DFT results

rVV10 gives C10H8N2O2S (P-1) a V/N of 10.2 A^3/atom. Measurements on C10H8N2O2S (P-1) find a volume of 10.55 Å³/atom (100 K, diffraction).
PBEsol gives URu4B (P6/mmm) a V/N of 14.4 A^3/atom.
SCAN+rVV10 predicts that Se (P42/mnm) (remark: doubtful: the k-mesh, or the interpolation on it, may be too coarse) has a V/N of 26.7 A^3/atom. When Se (P21/c) is measured, the volume is 28.47 Å³/atom (173 K, diffraction).
GFN1-xTB (tight binding) predicts that RhPd8 (I4/mmm) (+0.75% biaxial strain in the (001) plane) has a V/N of 15.7 A^3/atom.